Calculated properties

Task: estimate the PBEsol result for wurtzite BN (ε_biax = +0.75% in the (0001) plane).
Answer: cell volume per atom 6.0 Å³ per atom
Experiment gives unstrained BN (F-43m) a volume of 5.91 Å³/atom (diffraction).

Task: estimate the PET-OMAD-S+D3(BJ) (machine-learned potential) result for In4Te2SeS (space group P3m1).
Answer: ΔH_f -0.33 eV per atom

Task: estimate the PBEsol result for InScN2 (space group C2/m) (ε_biax = -1.5% in the (001) plane).
Answer: cell length a 10.53 Å, unit-cell parameter b 3.184 Å, unit cell dimension c 5.628 Å, mass density 6.685 g cm⁻³, average nearest-neighbor distance ⟨d_NN⟩ 2.227 Å and shortest center-to-vertex distance in the Sc coordination polyhedron 2.196 Å

Task: estimate the PBE result for Ba2VTaO6 (space group P4/mmm).
Answer: magnetization M 0.18 μB per atom

Task: estimate the SevenNet-l3i5 (machine-learned potential) result for Ba2PCl (space group R-3m) (ε_biax = +1.5% in the (10-10) plane).
Answer: ΔE vs. the undeformed cell 2.770 meV/atom and average in-plane stress (tensile positive) 0.761 GPa

Task: estimate the r2SCAN result for Sr2InTaO6 (space group C2/m).
Answer: cell length a 9.941 Å, unit-cell parameter b 5.755 Å, unit cell dimension c 5.795 Å, mass density 6.966 g cm⁻³, average nearest-neighbor distance ⟨d_NN⟩ 2.109 Å and interaxial angle β in the conventional cell 125.4 degrees

Task: estimate the r2SCAN result for VNbAs2Cl2 (space group P2/m) (+2% biaxial strain in the (010) plane) (remark: doubtful: the average over energy may be far from the value at the Fermi level itself, and can even change the other way).
Answer: DOS within ~0.4 eV of E_F 0.334 states/eV per atom

Q: What does WC give for a sheet of AlCl3?
A: The calculated minimum direct band gap is 5.577 eV.

Q: What does PBE give for GaB5P6 (space group P31m) (remark: without LO-TO splitting)?
A: The highest-frequency Γ mode without LO–TO splitting is 782 1/cm.

Task: estimate the MACE-MPA-0 (machine-learned potential) result for rutile GeO2 (-1% uniaxial deformation along [100]).
Answer: ΔE vs. the undeformed cell 0.598 meV/atom and σ (uniaxial, tension positive) -1.971 GPa

Task: estimate the PBEsol result for Pd4GeSi3 (space group Pm).
Answer: ΔH_f -0.59 eV per atom

Q: What does LDA give for SnZnTi4N2 (space group P-6m2) (ε_biax = +1% in the (0001) plane)?
A: The DOS within ~0.2 eV of E_F is 0.578 states/eV per atom, the ΔE vs. the undeformed cell is 1.945 meV/atom and the average in-plane stress (tensile positive) is 2.688 GPa.

Task: estimate the PBE+D3(BJ) result for AlAuBr4 (space group Cmmm).
Answer: frequency of the lowest Γ-point optical mode (negative values denote imaginary frequencies) -36.21 1/cm

Task: estimate the PBEsol result for SrAl2PbO6 (space group P4/mmm) (at 1.5 GPa).
Answer: cell volume per atom 10.6 Å³ per atom

Q: What does r2SCAN give for Ti5RuAlC3 (space group R3m) (+3% uniaxial strain along [0001])?
A: The DOS within ~0.2 eV of E_F is 0.447 states/eV per atom, the ΔE vs. the undeformed cell is 10.46 meV/atom and the σ (uniaxial, tension positive) is 8.604 GPa.

Task: estimate the r2SCAN result for Hf2MoN3 (space group Immm) (at 12 GPa).
Answer: cell length a 3.098 Å, unit-cell parameter b 4.407 Å, unit cell dimension c 9.392 Å, mass density 12.82 g cm⁻³ and average nearest-neighbor distance ⟨d_NN⟩ 2.177 Å

Q: What does PBE0@PBE give for AlBN2 (space group R3m) (under biaxial strain of +1% in the (0001) plane, other dimensions fixed)?
A: The calculated minimum direct band gap is 6.026 eV.

Q: What does WC give for rock-salt SrTe (space group Fm-3m) (-1.5% biaxial strain in the (001) plane)?
A: The hole eff. mass (directional harmonic avg.) is 0.323 m₀.

Task: estimate the WC result for InBP2 (space group P-4m2) (ε_biax = +3% in the (001) plane).
Answer: DOS within ~0.2 eV of E_F 0.071 states/eV per atom

Q: What does RPBE give for Ag7MnAs4 (space group P-42m) (at 1 GPa)?
A: The DOS within ~0.4 eV of E_F is 0.333 states/eV per atom, the spin polarization near E_F is 20.56 % and the maximum site-projected spin moment is 3.435 μ_B.

Q: What does MACE-MPA-0 (machine-learned potential) give for HgSiNSb (space group P3m1)?
A: The second-order elastic constant C44 is 3.69 GPa, the isotropic Poisson ratio (VRH) is 0.415, the longitudinal acoustic velocity (polycrystalline average) is 3.384 km/s, the shear sound speed (polycrystalline) is 1.292 km/s and the elastic-constant Debye temperature T_D is 155.9 K.

Task: estimate the PBEsol result for Ni (space group Fm-3m).
Answer: cell volume per atom 10.4 Å³ per atom
Experiment gives it a volume of 10.94 Å³/atom (diffraction).

Task: estimate the LDA result for Mg2SiGeO6 (space group R3) (ε_biax = +1.5% in the (0001) plane) (remark: without LO-TO splitting).
Answer: highest-frequency Γ mode without LO–TO splitting 729 1/cm

Q: What does vdW-DF-cx give for VPtS2Se2 (space group P-3m1) (-0.8% biaxial strain in the (0001) plane)?
A: The magnetization M is 0.19 μB per atom.